Calculated properties

barium nickel fluoride (BaNiF4) in #36, (010) slab, 7.2 Å thick layer
functional: PBEsol
ionization energy: 5.69 eV

Al2B2P3Sb(11-20) surface in #160, 9.1 Å thick layer
functional: r2SCAN
surface energy: 0.84 J/m2

MgZn2Hg2S3Se2 in C2
functional: PET-OMat-S (machine-learned potential)
formation energy: -0.61 eV/atom

BaNiO2 in Cmcm
functional: PBEsol
volume: 15.3 Å³/atom
expt.: volume = 15.58 Å³/atom (diffraction)

BaPtGa3 intermetallic in #107
functional: r2SCAN
density of states within about 0.4 eV of the Fermi level: 0.456 states/eV per atom

hafnium molybdenum silicide (Hf5MoSi4) in #83, neutral Mo_i center, calculated in a cell of 30 atoms
functional: PBEsol
density of states within about 0.4 eV of the Fermi level: 0.479 states/eV per atom

NiAgAl2 in P4/mmm, (110) surface, 8.2 Å film
functional: HSE06
work function: 4.70 eV

strontium cobalt nitride (SrCo2N2) in #140, neutral B_i center, calculated in a cell of 30 atoms
functional: HSE06
calculated gap between filled and empty levels: 0.000 eV

BaAu2GeTe4 in #23, Si_Ge center, 1 out of 4
functional: r2SCAN
lattice constant a: 7.229 Å
lattice constant b: 8.486 Å
lattice constant c: 8.882 Å
mean distance from the doped site to its 4 nearest neighbours: 2.541 Å
change in volume per atom: -0.346 %

zirconium molybdenum oxide (ZrMoO4) in #141, Ti_Zr center, 1 out of 4
functional: PBEsol+SOC
net spin moment of the cell: 7.989 μB
largest spin moment on one atom: 1.710 μB
largest orbital moment on one atom, in size: 0.078 μB

BaAuZnGa2 in I-4m2, (100) surface, 9.2 Å film
functional: r2SCAN
surface energy: 0.76 J/m2

Ir3RhAl4 intermetallic in #139
functional: AM05
density of states within about 0.4 eV of the Fermi level: 0.329 states/eV per atom

cobalt tungsten phosphide (CoWP2) in #194, (11-20) slab, 8.2 Å thick layer
functional: PBEsol
calculated band gap: 0.00 eV

Pt3AgCu8 intermetallic, film with its surfaces parallel to the (001) planes, slab thickness ca. 13 Å, Miller indices {111} in the underlying cubic lattice, Co substitution at the outermost Cu positions
functional: HISS
largest spin moment on one atom: 2.581 μB

GaAl2AsSb2(010) surface in #8, 6.4 Å thick layer
functional: rSCAN
calculated band gap: 0.31 eV

barium iron cobalt carbide (Ba6FeCoC8) in #2
functional: HSE12
remark: doubtful: it includes the strain energy of another functional's geometry
energy of mixing from Ba3CoC4 and Ba3FeC4 in the C2/m structure: -35.00 meV/atom

strontium platinum indium antimonide (SrPt2InSb) in #11, (010) slab, 6.8 Å thick layer
functional: r2SCAN
density of states within about 0.2 eV of the Fermi level: 0.618 states/eV per atom

tin platinum selenide (SnPt4Se10) in #164
functional: GFN1-xTB (tight binding)
density of states within about 0.4 eV of the Fermi level: 0.454 states/eV per atom

PtGaAl4 intermetallic in #70, neutral Al_Ga center, calculated in a cell of 24 atoms
functional: PBEsol
density of states within about 0.4 eV of the Fermi level: 0.255 states/eV per atom

HfSc17Ge6N6 in #38
functional: HSE06
density of states within about 0.4 eV of the Fermi level: 0.435 states/eV per atom

MgMnSn4 intermetallic in #69, neutral V_Mn center, calculated in a cell of 24 atoms
functional: HSE06
density of states within about 0.4 eV of the Fermi level: 0.428 states/eV per atom
spin polarisation near the Fermi level: -2.85 %
net spin moment of the cell: 3.447 μB
largest spin moment on one atom: 4.127 μB

NaN3 in R-3m, (10-10) surface, 6.3 Å film
functional: HSE12s
electron affinity: 2.38 eV

B5N3As2 in Cm, Al substituting for B (site 3 of 5), 20% Al
functional: r2SCAN
lattice constant a: 10.05 Å
lattice constant b: 2.840 Å
lattice constant c: 7.598 Å
mean distance from the doped site to its 2 nearest neighbours: 1.888 Å
change in volume per atom: 8.843 %

MnRh4NiGa2 intermetallic in #123, Zn_Ni center, 1 out of 4
functional: r2SCAN+rVV10
substitution energy: -0.89 eV

HfZrNb2N4 in P3m1, (11-20) surface, 6.1 Å film
functional: r2SCAN+D3(BJ)-ATM
density of states within about 0.2 eV of the Fermi level: 0.576 states/eV per atom

yttrium iridium oxide (Y3IrO) in #63, (100) slab, 7.3 Å thick layer
functional: r2SCAN
mean distance to the nearest neighbour: 2.405 Å
distance between the film's outermost nuclei: 5.625 Å
shortest distance between two atoms: 2.264 Å

Cd2Hg2SiGeSe8 in #5
functional: HSE06
volume: 27.0 Å³/atom

TiBi2FeO6 in R3, neutral Bi vacancy (site 2 of 2), 30-atom cell
functional: TM
remark: doubtful
net spin moment of the cell: 1 μB
largest spin moment on one atom: 1.032 μB

TaNbPd12Zn2 intermetallic in #139
functional: HISS
volume: 14.9 Å³/atom

K3NbO2Se2 in Fmm2
functional: r2SCAN
formation energy: -1.91 eV/atom

neptunium iodide (NpI3) in #63, 2D sheet, 3-layer stack
functional: r2SCAN+D3(BJ)
net magnetic moment: 1.00 μB/atom

ZrPtSe2Te2 in #164, neutral V_Se center, vs. pure elements, 24 atoms/cell
functional: PET-OMat-S (machine-learned potential)
remark: doubtful: it includes the strain energy of another functional's geometry
formation energy: 3.26 eV